At the PBE+D3(BJ) level, Nb1 Re3 S4 Se4 (#6) shows an average volume per atom of 19 Å^3/atom.
At the PET-OMat-S (machine-learned potential) level, laurite (ruthenium disulfide) shows an average volume per atom of 15 Å^3/atom. In the lab, it shows a volume of 14.72 Å³/atom (diffraction).
According to PBE+U, Cr2 O9 S2 (#43) has an average volume per atom of 14 Å^3/atom.
At the CHGNet 0.3.0 (machine-learned potential) level, N8 Si5 Zr1 (#6) (-2.4% biaxial strain in the (100) plane) shows an average volume per atom of 11 Å^3/atom.
At the DFT-PBEsol level, Hf2 Mo1 N4 Zr1 (#99) shows an average volume per atom of 11 Å^3/atom.
According to DFT-PBE, WZrSi2 (Pmc21) has an average volume per atom of 16 Å^3/atom.
According to DFT (LDA), Ag5CuSn6 (P-3m1) has an average volume per atom of 21 Å^3/atom.
According to PET-OMat-S (machine-learned potential), Hf1 O4 V1 (#4) (+3% biaxial strain in the (010) plane) has an average volume per atom of 12 Å^3/atom.